With HSE06, we obtain for almandine (Fe3Al2Si3O12) a K_0 of 175 GPa. When Fe3Al2Si3O12 (Ia-3d) is measured, the bulk modulus is 174 GPa (almandite garnet, isothermal, high-pressure X-ray diffraction).

With PBEsol, we obtain for CoP3 skutterudite an average volume per atom of 14 Å^3/atom. Experiment gives it a volume of 14.33 Å³/atom (diffraction).

With SCAN, Reuss's bound, as under hydrostatic pressure, we obtain for smithsonite (ZnCO3) a K_0 of 134 GPa. In the lab, it shows a bulk modulus of 124 GPa (compression equation of state).

Calculations on LaNiC2 (Amm2, #38) with r2SCAN yield a longitudinal velocity of sound of 6.16 km s⁻¹, a shear-wave speed of 3.53 km s⁻¹ and a θ_D of 483 K. Measurements on LaNiC2 (Amm2) find a Debye temperature of 450 K (orthorhombic Amm2, ceramic, calorimetric, specific heat).